Computed values

Task: estimate the r²SCAN, of the electrons alone result for Tl2CdSiTe4 (space group I-42m).
Answer: refractive index anisotropy (Δn) 0.065 and refractive index 3.258

Q: What does r²SCAN give for Mg3PdZn3Al2 (space group P-62m)?
A: The cell volume per atom is 17 Å³ per atom.

Task: estimate the optB86b-vdW result for LuZrO3I (space group C2/m).
Answer: crystallographic density Dx 6.83 g/cm³ and energy above the lowest-energy combination of other phases 76 meV atom⁻¹

Task: estimate the DD-r²SCANH with spin-orbit coupling result for skutterudite Sn3Ir2Se3.
Answer: excess of the smallest direct bandgap over the fundamental bandgap at the DD-r2SCANH level 0.00 eV

Q: What does DD-r²SCANH with spin-orbit coupling give for LiBiSe2 (space group R-3m)?
A: The calculated E_gap is 1.0 eV.

Task: estimate the r²SCAN+rVV10 result for GeS2 (space group Pmc21).
Answer: magnetization M 0.0 Bohr magnetons per atom

Q: What does PBE0 give for Na2CaZrO4 (space group P1)?
A: The calculated smallest valence-to-conduction band separation at the same k-point is 6.09 eV and the crystallographic density Dx is 3.89 g/cm³.

Q: What does r²SCAN+D3 give for BiVO4 (space group P21) (no spin)?
A: The E_form is -2.1 eV/atom.

Task: estimate the PBEsol result for RbCo2P2 (space group I4/mmm).
Answer: square-wire resistivity ρ (w = 8 nm, T = 300 K) 23.8 uOhm cm

Q: What does r²SCAN give for AgAlTe2 (space group I-42d)?
A: The E_form is -0.4 eV/atom.

Q: What does r²SCAN give for Rb2Ga2Sb2O7 (space group P-3m1)?
A: The ω_max(Γ) without LO-TO splitting is 915 cm⁻¹, the frequency of the most intense Raman mode in the 120–400 cm⁻¹ range is 295 cm⁻¹, the absolute Raman efficiency of the dominant line in the 120–400 cm⁻¹ window is 55.8 10⁻⁹ per cm and steradian, the Raman efficiency summed over all non-longitudinal modes between 120 and 400 cm⁻¹ is 102.7 10⁻⁹ per cm and steradian and the peak area of the strongest Raman mode in the 120–400 cm⁻¹ region normalized to the area of the entire spectrum is 17 %.

Q: What does r²SCAN give for RaBaSn2O6 (space group P4/mmm)?
A: The crystallographic density Dx is 8.06 g/cm³, the energy above the lowest-energy combination of other phases is 0 meV atom⁻¹ and the cohesive energy (E_coh) is 5.12 eV/atom.

Q: What does r²SCAN+rVV10 give for PbGeSe2 (space group R3m)?
A: The crystallographic density Dx is 7.09 g/cm³, the energy above the lowest-energy combination of other phases is 66 meV atom⁻¹ and the cohesive energy (E_coh) is 3.53 eV/atom.

Task: estimate the r²SCAN result for Ag2CuAsS4 (space group Pmn21).
Answer: cell volume per atom 21 Å³ per atom

Q: What does r²SCAN, averaged at 300 K give for Na3Li2ReO6 (space group C2/m)?
A: The avg. mh* is 4.56 m_e.

Task: estimate the r²SCAN result for Tl2BaSe2 (space group R-3m).
Answer: high-frequency dielectric constant ε∞ (r2SCAN) 7.62

Q: What does r²SCAN+rVV10 give for TlAgS (space group Pnma)?
A: The electron effective mass m* is 0.37 m_e.

Q: What does Boltzmann equation in PET-MAD, on a structure that the potential relaxed and DFT didn't give for Be2As2Te (space group P2221) (temperature: 300, grain: 50)?
A: The mean phonon thermal conductivity κph at 300 K from the Peierls-Boltzmann equation with a learned interatomic potential is 20.46 W/m-K, the largest eigenvalue of the κl tensor at 300 K (MLIP + BTE) is 23.42 W/m-K, the lowest directional lattice thermal conductivity at 300 K from the Boltzmann transport equation with a machine-learning interatomic potential is 18.83 W/m-K, the lattice thermal conductivity anisotropy ratio κ_max/κ_min at 300 K (BTE, machine-learned potential) is 1.24, the κL,avg (300 K, isotopically pure, BTE, MLIP) is 21.50 W/m-K and the average fractional linewidth Γ/ω at T = 300 K from the phonon BTE with an ML potential is 0.4 %.

Task: estimate the HSE06 result for Cu3Ga5As2Se6 (space group P-42m).
Answer: cell volume per atom 22 Å³ per atom

Task: estimate the r²SCAN result for Ti20Al12N13 (space group P3m1).
Answer: magnetization M 0.0 Bohr magnetons per atom

As measured, Al2O3 (corundum, R-3c) has a highest zone-centre phonon of 751 cm⁻¹ (ceramic, Raman backscattering).
Q: What does r²SCAN, harmonic give for Al2O3 (space group Cmc21)?
A: The softest optical mode frequency at the Γ point (r2SCAN, negative for an unstable mode) is 111 cm⁻¹, the r2SCAN frequency of the highest-lying Γ phonon before the LO-TO correction is 921 cm⁻¹, the lowest cell-doubling phonon frequency (r2SCAN, negative if imaginary) is 40 cm⁻¹, the frequency of the most unstable phonon mode from r2SCAN (negative, or 0 if all modes are stable) is 0 cm⁻¹, the maximum phonon frequency (r2SCAN) is 978 cm⁻¹ and the r2SCAN phonon frequency averaged over all modes is 492 cm⁻¹.

Task: estimate the r²SCAN result for ordered LaMg1.5Zn0.5 (space group P63/mmc).
Answer: crystallographic density Dx 4.44 g/cm³, cohesive energy (E_coh) 2.58 eV/atom and DOS(EF) 0.863 per eV per atom

Q: What does r²SCAN give for NaSrTi2VSiO10 (space group C2)?
A: The E_form is -3.1 eV/atom.

Task: estimate the r²SCAN with spin-orbit coupling result for TlInCl2 (space group Fm-3m).
Answer: valence-band-edge spin splitting calculated with r²SCAN 0.000 meV, valence-band-edge Rashba constant calculated with r²SCAN 0.00 eV Å, conduction-band-edge spin splitting calculated with r²SCAN 0.000 meV, r²SCAN conduction-band-edge Rashba constant 0.00 eV Å and r2SCAN VBM valley splitting 0.000 meV

Q: What does r²SCAN give for Hg7Te6I2 (space group Imm2)?
A: The magnetization M is 0.0 Bohr magnetons per atom.

Task: estimate the r²SCAN result for HfZrCu (space group I4mm).
Answer: calculated E_gap 0.0 eV

Task: estimate the a calculation of effective masses (r²SCAN on HSE06's structure, without spin-orbit coupling) result for hexagonal Li2O2 (space group P63/mmc).
Answer: minimum eigenvalue of the hole effective-mass tensor 3.19 m_e, largest principal effective mass of holes 4.35 m_e, energy separation to the next band at the valence band maximum 0.16 eV, smallest splitting between the lowest and next conduction bands near the conduction band minimum 2.34 eV and smallest energy separation to the next band among states near the valence band maximum 0.00 eV

Q: What does PBE give for RuBe3 (space group Pm-3m)?
A: The cell volume per atom is 10 Å³ per atom.

Task: estimate the HSE06 with spin-orbit coupling result for InSeF (space group C2/m).
Answer: signed inversion gap at the HSE06 level (positive if normal, negative if inverted) 2.19 eV, HSE06+SOC band gap 1.85 eV and topological gap (HSE06) 0.00 eV

Q: What does r²SCAN give for Li2Zr5S8 (space group C2/m)?
A: The width of the transparency window above the lowest plasmon is 0.00 eV, the hyperbolic bandwidth is 0.00 eV, the C* (CIE L*C*h) is 36, the CIELAB L* is 59, the a* (CIE 1976 L*a*b*) is 32 and the CIELAB yellow-blue coordinate b* is 18.

Task: estimate the r²SCAN+rVV10, for the best-conducting or the mean polarisation result for YPoSe (space group Immm).
Answer: energy ħω_pl of the lowest plasma resonance (highest-conductivity or mean polarisation) 15.88 eV

Task: estimate the r²SCAN result for Ag3O4 (space group Cmmm).
Answer: largest atom-resolved magnetic moment 0.52 μ_B, magnetic polarization J 0.00 T, magnitude of the spin polarisation of the Fermi-level density of states 0.0 % and energy of the lowest non-ferromagnetic order relative to the ferromagnetic state -20 meV per magnetic atom